Computed values

Experimentally, CuZn (Pm-3m) has a band gap of 0 eV (metallic, no gap). SCAN predicts that β-brass (CuZn) (Pm-3m, no. 221) has a theoretical band gap of 0.0 eV.

As measured, MgZn2O3 (alloy, P63mc) has a band gap of 3.99 eV (film, optical transmission). PW91 gives MgZn2O3 (P63mc) (at 12 GPa) a theoretical band gap of 1.7 eV.

GFN1-xTB (tight binding) gives TaMo3S8 (Imm2, no. 44) ((010)-plane biaxial strain: +3%) (remark: doubtful: it relaxed to a cell whose proportions differ from the given one's by over 8%) a theoretical band gap of 0.0 eV.

HSE gives Cd4SSe2Te (P3m1) (+1% biaxial strain in the (0001) plane) a theoretical band gap of 0.7 eV.